First-principles data

Task: estimate the hybrid DFT (HSE06) result for Ag substituting for Cu in Pt7Cu2 in P-31m (1 in 6) (remark: doubtful: it includes the strain energy of another functional's geometry).
Answer: substitution energy 0.67 eV

Task: estimate the DFT (PBEsol) result for S substituting for O (site 1 of 14) in La2Si2O7 in P1 (1 in 28) (remark: doubtful: the cell isn't fully relaxed).
Answer: substitution energy 3.38 eV

Q: What does DFT (r2SCAN) give for an indium substitutional on lead in PbTi$_{3}$O$_{7}$ in P2$_{1}$/m, no. 11 (1/4 substitution)?
A: The substitution energy is 0.69 eV.

Q: What does HISS give for the (110) ScHf$_{4}$Rh$_{5}$ surface in P4/mmm, no. 123 (slab thickness = 9.2 Å)?
A: The theoretical band gap is 0.00 eV.

Q: What does PET-OMat-S (machine-learned potential) give for Ti$_{6}$TeSe in Pm$\bar{3}$, no. 200?
A: The volume is 16.8 Å³/atom.

Q: What does vdW-DF2 give for Mg$_{2}$PtSn in P4/mmm, no. 123?
A: The mean Fermi velocity is 8.118 10⁵ m/s, the shear modulus (Hill average) is 4.99 GPa, the Young's modulus (Hill average) is 14.47 GPa, the elastic constant C11 is 61.64 GPa, the elastic constant C12 is 55.12 GPa and the elastic constant C13 is 37.78 GPa.

Task: estimate the DFT (PBEsol) result for a neutral Co-on-Ga antisite (8-fold site) in FeCo4Ga3 in P4/mmm (32-atom cell, from the pure elements) (remark: doubtful).
Answer: formation energy 1.16 eV

Q: What does DFT (r2SCAN) give for Cs$_{3}$RbS$_{2}$ in P$\bar{4}$m2, no. 115?
A: The lattice constant a is 5.708 Å and the lattice constant c is 8.071 Å.

Q: What does r2SCAN+D3(BJ)-ATM give for neutral interstitial fluorine in Na$_{2}$MoF$_{6}$ in P$\bar{3}$1m, no. 162 (supercell of 27 atoms) (remark: doubtful: the moment doesn't fit the electron count, so bands are partly filled on this k-mesh)?
A: The net spin moment of the cell is 2.787 μB and the largest spin moment on one atom is 1.232 μB.

Q: What does mTASK give for a nanosheet of Sb$_{4}$S$_{2}$SeTe$_{3}$ in Cm, no. 8 (2-layer-thick film)?
A: The theoretical band gap is 0.50 eV.

Task: estimate the DFT (r2SCAN) result for an iridium substitutional on nickel in Ti$_{2}$Ni in Fd$\bar{3}$m, no. 227 (1/8 substitution).
Answer: density of states within about 0.4 eV of the Fermi level 1.183 states/eV per atom

Q: What does PET-OMat-S (machine-learned potential) give for a molybdenum substitutional on cobalt in HfCoSi in Pnma, no. 62 (1/8 substitution)?
A: The substitution energy is 1.41 eV.

Task: estimate the SevenNet-l3i5+D3(BJ) (machine-learned potential) result for YHOSe in P2$_{1}$/m, no. 11 (remark: without LO-TO splitting).
Answer: highest zone-center phonon frequency 3574 cm-1

Q: What does r2SCAN+SOC give for Si substituting for Ge in SrAuCuGe2 in I-4m2 (1 in 10)?
A: The density of states within about 0.4 eV of the Fermi level is 0.313 states/eV per atom.

Q: What does HSEsol give for Y$_{4}$InS$_{3}$ in I4/mmm, no. 139?
A: The elastic constant C33 is 213.6 GPa, the elastic constant C44 is 34.86 GPa, the Poisson's ratio (Hill average) is 0.243, the longitudinal speed of sound in a polycrystal is 5.449 km/s, the transverse speed of sound in a polycrystal is 3.173 km/s and the elastic Debye temperature is 370.5 K.

Q: What does r2SCAN+SOC give for an arsenic substitutional on silicon (next to 3 Co and 1 Ni) in TaCoNiSi$_{3}$ in R3m, no. 160 (1/12 substitution)?
A: The density of states within about 0.4 eV of the Fermi level is 0.326 states/eV per atom.

In the lab, Sb2Se3 (Pnma) shows a volume of 26.92 Å³/atom (diffraction).
Q: What does PET-OMat-S+D3(BJ) (machine-learned potential) give for Sb$_{2}$Se$_{3}$ in C2/m, no. 12?
A: The volume is 26.5 Å³/atom.

Task: estimate the hybrid DFT (HSE06) result for the (11$\bar{2}$0) LaScO$_{3}$ surface in P$\bar{6}$m2, no. 187 (slab thickness = 17.8 Å).
Answer: electron affinity 3.83 eV

Task: estimate the DFT (r2SCAN) result for Al substituting for Fe (site 1 of 2) in Fe4CoNi15 in P4/mmm (25% Al).
Answer: density of states within about 0.4 eV of the Fermi level 0.665 states/eV per atom, spin polarisation near the Fermi level -57.09 %, net spin moment of the cell 20.86 μB and largest spin moment on one atom 3.211 μB

Task: estimate the DFT (r2SCAN) result for Ni$_{3}$AgAl$_{2}$ in P4/mmm, no. 123.
Answer: density of states within about 0.4 eV of the Fermi level 0.456 states/eV per atom, shear modulus (Hill average) 68.44 GPa, Young's modulus (Hill average) 180.0 GPa, elastic constant C11 221.4 GPa, elastic constant C12 128.4 GPa and elastic constant C13 142.2 GPa

Q: What does r2SCAN+rVV10 give for Cd$_{4}$STe$_{3}$ in Pmm2, no. 25?
A: The theoretical widest gap near the Fermi level is 0.928 eV and the theoretical gap between filled and empty levels is 0.928 eV.

Q: What does DFT (PBEsol) give for the (11$\bar{2}$0) V$_{2}$GaC surface in R$\bar{3}$m, no. 166 (slab thickness = 7.3 Å)?
A: The work function is 3.86 eV.

Task: estimate the PBEsol+D3(BJ) result for InGa$_{3}$Se$_{4}$ in P2/m, no. 10.
Answer: theoretical smallest direct gap 0.789 eV

Q: What does DFT (r2SCAN) give for neutral interstitial barium in BaMg$_{6}$Zn$_{4}$ in P$\bar{6}$m2, no. 187 (supercell of 33 atoms)?
A: The largest shift of a host atom is 2.505 Å.